Computed values

compound & symmetry & method & result & measured \\
\hline
Ca2NiOsO6 & P21/c & r2SCAN+U & largest atomic moment 1.65 μB; magnetisation 0.00 T; size of the spin polarisation at Fermi level 100 % & saturation moment per atom 0.048 μB (powder, 5 K, SQUID hysteresis loop to 5 T) \\
tetragonal F5 Rb1 Te1 & I4mm & r2SCAN, harmonic & lowest optical phonon at Γ (negative if imaginary) by r2SCAN 14 cm⁻¹; highest phonon at Γ without the LO shift by r2SCAN 625 cm⁻¹; lowest phonon among the waves that double the cell (negative if imaginary) by r2SCAN -10 cm⁻¹; top of the phonon spectrum by r2SCAN 643 cm⁻¹ & - \\
spinel TiS$_2$ & - & r2SCAN+rVV10 & density 3.21 g/cm³; energy above competing phases 15 meV/atom; cohesive energy 5.19 eV/atom & TiS2 (P-3m1): density 3.24 g/cm³, cohesive energy 4.94 eV per atom (heats of formation) \\
monoclinic F4 Mn1 Na1 & C2/m & HSE & volume 13.3 Å³ per atom & F4 Mn1 Na1 (P21/c): volume 12.78 Å³/atom (diffraction) \\